First-principles data

Sc4Mn4PbSi3 in I4mm
functional: DFT-HSE06
V/N: 18.9 Å³ per atom

SnPb$_{5}$SeS$_{5}$ in Pm
functional: DFT-r2SCAN
V/N: 26.9 Å³ per atom

CdCsAs in P4/nmm
functional: DFT-HSE06
V/N: 32.3 Å³ per atom

Au$_{5}$Ir in P$\bar{1}$
functional: DFT-PBEsol
V/N: 16.5 Å³ per atom

Cu4Ge2SeSTe4 in Cm
functional: PET-OMAD-S (machine-learned potential)
V/N: 24.0 Å³ per atom

Fe2PdMn3Ni9 in Imm2
functional: DFT-PBEsol
V/N: 11.2 Å³ per atom

Fe$_{2}$MnGe in F$\bar{4}$3m
functional: PET-OMat-S (machine-learned potential)
V/N: 11.8 Å³ per atom

Ag4ZnCdSi2S4Se4 in P1
functional: DFT-HSE06
V/N: 23.3 Å³ per atom

Ga$_{3}$NiAg$_{2}$La$_{3}$ in P$\bar{6}$2m
functional: DFT-PBEsol
V/N: 21.5 Å³ per atom

Ni$_{2}$Co in P$\bar{3}$m1
functional: WC
V/N: 10.4 Å³ per atom

Ni$_{2}$PdCo in I$\bar{4}$m2
functional: DFT-PBEsol
V/N: 11.5 Å³ per atom

Ga$_{2}$Ba$_{2}$O$_{5}$ in C2/m
functional: DFT-r2SCAN
V/N: 15.0 Å³ per atom

MgLuAlO4 in R3m
functional: SevenNet-l3i5 (machine-learned potential)
V/N: 11.7 Å³ per atom

Zn$_{4}$CdSe$_{4}$Te in R3m
functional: PET-MAD-S 1.6 (machine-learned potential)
V/N: 24.9 Å³ per atom

GaAlSe3 in Cc
functional: PET-OMat-S (machine-learned potential)
V/N: 26.1 Å³ per atom

Al$_{4}$GaInY$_{2}$ in P4/mmm
functional: DFT-HSE06
V/N: 20.1 Å³ per atom

Zr$_{2}$Hf$_{2}$P$_{3}$O in Cmmm
functional: DFT-PBEsol
V/N: 16.2 Å³ per atom

Pt3Pd2Ga in C2/m
functional: DFT-r2SCAN
V/N: 15.0 Å³ per atom

Al$_{2}$InAsSb$_{2}$ in Cm
functional: DFT-r2SCAN
V/N: 29.1 Å³ per atom

WNbB in Cmcm
functional: DFT-r2SCAN
V/N: 12.9 Å³ per atom

Ti$_{2}$N$_{2}$Se in C2/m
functional: DFT-r2SCAN
V/N: 12.8 Å³ per atom

Ni$_{2}$RhSc$_{4}$ in R$\bar{3}$m
functional: DFT-PBEsol
V/N: 17.4 Å³ per atom

Ga$_{3}$InSe$_{3}$S in Pm
functional: PET-OMat-S+D3(BJ) (machine-learned potential)
V/N: 24.9 Å³ per atom

CrMn$_{4}$Ta in Amm2
functional: PET-OMat-S (machine-learned potential)
V/N: 12.5 Å³ per atom

Al$_{8}$Pt$_{6}$Si in R$\bar{3}$
functional: MS-B86bl
V/N: 15.9 Å³ per atom

rhombohedral antimony
functional: DFT-PBEsol
V/N: 30.0 Å³ per atom
expt.: volume = 30.14 Å³/atom (diffraction)

Sc$_{5}$As$_{4}$Se in I4/m
functional: DFT-r2SCAN
V/N: 20.5 Å³ per atom

VNbTi$_{2}$O$_{8}$ in Imm2
functional: DFT-r2SCAN
V/N: 10.7 Å³ per atom

Pd$_{2}$TiHfGe$_{4}$ in P4mm
functional: DFT-PBEsol
V/N: 16.0 Å³ per atom

Sc2Rh4InAl in P4/mmm
functional: DFT-PBEsol
V/N: 15.3 Å³ per atom

In$_{3}$BAs$_{2}$Sb$_{2}$ in Cm
functional: MACE-MPA-0+D3(BJ) (machine-learned potential)
V/N: 27.1 Å³ per atom

Cu$_{3}$NiRuCo$_{2}$ in Fmm2
functional: DFT-r2SCAN
V/N: 11.6 Å³ per atom